| Formula | Symmetry | System | Method | Theoretical direct band gap [eV] | lab value |
|---|---|---|---|---|---|
| Sr2PbO4 (strontium orthoplumbate) | P21/m | P = 4 GPa | hybrid DFT (HSE06) | 3.137 | Sr2PbO4 (Pbam): optical gap = 1.75 eV (roughly, at room temperature, by diffuse reflectance, on a powder) |
| ordered GaP0.5Sb0.5 | R3m | - | HISS+SOC | 0.368 | - |